DFT results

tetragonal VO2 (vanadium dioxide) (P4_2/mnm, no. 136) (lattice fixed to that of SnO2) was studied in MACE-MPA-0 (machine-learned potential) (remark: without LO-TO splitting), where its highest phonon wavenumber at q = 0 (without LO–TO splitting) equals 486 cm⁻¹. Experimentally, unstrained VO2 (low-temperature phase, P21/c) has a highest zone-centre phonon of 710 cm⁻¹ (infrared-active, E perpendicular to a_m, infrared spectroscopy). Within DFT-PBEsol, cubic LiAg2Sb (Fm-3m, no. 225) is found to have a volume of 18.3 A^3/atom. Within LDA+U, lambda-manganese dioxide (biaxial ε_∥ = -2.25%, (001) plane) is found to have a net spin moment of 1.00 μB/atom. SiO2 (Fd-3m) (-0.5% biaxial strain in the (111) plane) was studied in non-SCC DFTB (tight binding) (remark: without LO-TO splitting), where its highest phonon wavenumber at q = 0 (without LO–TO splitting) equals 1289 cm⁻¹. Experiment gives unstrained SiO2 (rutile (stishovite), P42/mnm) a highest zone-centre phonon of 967 cm⁻¹ (Raman scattering). Within DFT-HSE06, wurtzite copper(I) chloride (P6_3mc, no. 186) (+2% [1-100] uniaxial strain) is found to have a calculated minimum vertical band gap of 2.365 eV. In the lab, unstrained CuCl (F-43m) shows a band gap of 3.4 eV. A nanosheet of PbP was studied in HSE06@PBE, where its calculated band gap equals 1.04 eV. hcp aluminum (P6_3/mmc, no. 194) was studied in vdW-DF-C09, where its DOS near E_F (about ±0.2 eV) equals 0.414 states/eV per atom and its mean magnitude of the group velocity on the Fermi surface equals 14.75 10⁵ m/s. trigonal MnFeCo4Ni2 (P3m1, no. 156) (biaxial ε_∥ = -1%, (0001) plane) was studied in DFT-r2SCAN, where its net spin moment equals 1.74 μB/atom. Within DFT-PBEsol, trigonal Cd4Zn2SeS5 (P3m1, no. 156) is found to have a calculated band gap of 0.65 eV. A nanosheet of Hf2N2IBr was studied in HSE06@PBE (remark: doubtful), where its ionization potential (IP) equals 5.91 eV. Within DFT-r2SCAN, SnSi3Ge4 (P-43m) is found to have a lowest optical phonon frequency at Γ (imaginary shown as negative) of 78.97 cm⁻¹. SiSn (R-3m) was studied in GFN1-xTB (tight binding), where its volume equals 27.4 A^3/atom. Hf3SiO4 (Imm2) was studied in DFT-r2SCAN, where its DOS near E_F (about ±0.2 eV) equals 0.391 states/eV per atom. A nanosheet of SnPtS3Se (uniaxial strain of +6% parallel to the shortest primitive vector, no Poisson relaxation) was studied in DFT-PBE, where its calculated minimum vertical band gap equals 1.402 eV. Within DFT-PBEsol, rutile (titanium dioxide) (biaxial ε_∥ = -1%, (001) plane) is found to have a hole eff. mass (directional harmonic avg.) of 2.232 mₑ, an E_strain of 2.765 meV/atom and a mean in-plane normal stress in the tension-positive convention of -3.822 GPa. As measured, unstrained TiO2 (anatase, I41/amd) has a hole mass of 0.8 m_e. Within DFT-PBEsol, AgNiAsCl (R3m) is found to have a DOS near E_F (about ±0.2 eV) of 0.576 states/eV per atom and a mean magnitude of the group velocity on the Fermi surface of 3.443 10⁵ m/s.